MoN (space group P63/mmc), -0.5% uniaxial strain along [0001] by PBEsol => volume 9.8 A^3/atom [lab value: unstrained MoN (P63mc): volume = 10.01 Å³/atom (diffraction)]
gamma-MoC by PBEsol => volume 10.2 A^3/atom
tetragonal EuCoGe3 (space group I4mm, #107) by PBEsol => DOS within ~0.2 eV of E_F 0.924 states/eV per atom, degree of spin polarisation around E_F 63.21 %, maximum spin magnetic moment on a single atom 6.649 μ_B
cubic VCr3 (space group Fm-3m, #225) by PBEsol => polycrystalline longitudinal elastic wave velocity v_l 7.401 km s⁻¹, polycrystalline shear wave velocity 3.835 km s⁻¹, Debye temperature from elastic wave velocities 566.3 K
orthorhombic LaYCo2Ge2Si4 (space group Amm2, #38) by HSE06 => ΔH_f -0.56 eV atom⁻¹
MgZn2S2Te (space group Imm2) by r²SCAN => effective mass of electrons 0.20 mₑ
Lu2In2S (space group R-3m), on the lattice of Sc2In2S by r²SCAN (remark: without LO-TO splitting) => highest optical phonon frequency at Γ 349 cm-1
rhombohedral MnCdSe2 (space group R-3m, #166), lattice fixed to that of MnHgSe2 by LDA => DOS within ~0.2 eV of E_F 0.473 states/eV per atom, average band velocity magnitude at E_F 3.747 10⁵ m/s, degree of spin polarisation around E_F -14.15 %, maximum spin magnetic moment on a single atom 3.058 μ_B
Pt4AgTi4Cu (space group Pmm2) by HSE06 => ΔH_f -0.68 eV atom⁻¹
cubic MgAl3O (space group Pm-3m, #221) by r2SCAN+rVV10 => volume 15.5 A^3/atom
Rb2CrF5 (space group P4/mmm) by PBEsol+U => net magnetization 0.00 μB/atom
tetragonal K2HgSiSe4 (space group I-42m, #121), uniaxially strained by -2.4% along [001] by PBEsol => strain energy per atom 3.277 meV/atom, axial stress under uniaxial loading (tensile positive) -1.633 GPa
rhombohedral AuRhS2 (space group R-3m, #166) by PBEsol (remark: doubtful) => c lattice constant 20.70 Å
ScSeCl (space group Pmmn) by HSE06+D3 (remark: without LO-TO splitting) => highest optical phonon frequency at Γ 328 cm-1
Ca2RuGaN (space group P4/mmm) by PET-OMat-S (machine-learned potential) => shear modulus (VRH average) 44.31 GPa, polycrystalline Young's modulus (Hill) 112.2 GPa, stiffness matrix element C11 132.8 GPa, stiffness matrix element C12 12.02 GPa, stiffness matrix element C13 44.75 GPa, stiffness matrix element C33 336.7 GPa
monoclinic BiSbSeTe2 (space group P2/m, #10) by BEEF-vdW => volume 34.3 A^3/atom
AgIn (space group P63/mmc) by r²SCAN => DOS within ~0.2 eV of E_F 0.412 states/eV per atom, average band velocity magnitude at E_F 10.80 10⁵ m/s, isotropically averaged Drude plasma energy 8.191 eV, ħω_p,ab 8.465 eV, c-axis Drude plasma frequency 7.613 eV, direction-averaged resistivity scaling figure of merit (ρ_0λ) 9.012 10⁻¹⁶ Ω m²
cubic SrLaZnIn (space group F-43m, #216) by MACE-MPA-0 (machine-learned potential) => shear modulus (VRH average) 21.17 GPa, polycrystalline Young's modulus (Hill) 53.29 GPa, stiffness matrix element C11 56.16 GPa, stiffness matrix element C12 27.08 GPa, stiffness matrix element C44 27.24 GPa, isotropic Poisson ratio (VRH) 0.259
monoclinic BiSbTe3 (space group P21/m, #11) by DD-RSH-CAM => theoretical bandgap energy 0.72 eV
orthorhombic SrZnO2 (space group Pnma, #62), under an applied pressure of 4 GPa by HSE06 => volume 13.3 A^3/atom [lab value: SrZnO2 (Pnma) at ambient pressure: volume = 13.90 Å³/atom (diffraction)]
monoclinic TiTa4Mo (space group C2/m, #12), uniaxially strained by +0.75% along [100] by r2SCAN+D3(BJ)-ATM+SOC => DOS within ~0.2 eV of E_F 1.219 states/eV per atom, strain energy per atom 0.545 meV/atom, axial stress under uniaxial loading (tensile positive) 1.320 GPa
tetragonal ScAlN2 (space group P4/nmm, #129) by LDA => volume 9.6 A^3/atom
CaPdAuP2 (space group I-4m2) by PBEsol => in-plane ρλ product 21.50 10⁻¹⁶ Ω m², ρ_0 × λ (∥ c) 15.38 10⁻¹⁶ Ω m², isotropic Poisson ratio (VRH) 0.353, polycrystalline longitudinal elastic wave velocity v_l 4.497 km s⁻¹, polycrystalline shear wave velocity 2.141 km s⁻¹, Debye temperature from elastic wave velocities 277.1 K
tetragonal MoSi2C3 (space group I-4m2, #119) by PBEsol => volume 11.2 A^3/atom
L12 CrNi3 (space group Pm-3m) by MEAM (force field) => minimum optical phonon frequency ω_min at the Γ point (imaginary modes negative) 190.8 cm-1
Sr2ZnI6 (space group C2/m) by r²SCAN => effective mass of electrons 0.61 mₑ
orthorhombic RuAl3 (space group Cmcm, #63) by HSE06 => DOS within ~0.2 eV of E_F 0.280 states/eV per atom
wurtzite ZnS (space group P63mc, #186), +2.4% [11-20] uniaxial strain, lateral dimensions fixed by PBEsol => strain energy per atom 3.308 meV/atom, axial stress under uniaxial loading (tensile positive) 2.899 GPa
tetragonal LaHf2NbO8 (space group I-4, #82) by r²SCAN => volume 12.4 A^3/atom
tetragonal NbPtAl2 (space group P4/mmm, #123) by r²SCAN => minimum optical phonon frequency ω_min at the Γ point (imaginary modes negative) 98.06 cm-1
trigonal MgCd2S3 (space group P3m1, #156), +2.4% (0001) biaxial strain by WC => theoretical bandgap energy 1.37 eV
tetragonal Hf4ZrN4 (space group I4/m, #87) by LDA => DOS within ~0.2 eV of E_F 0.427 states/eV per atom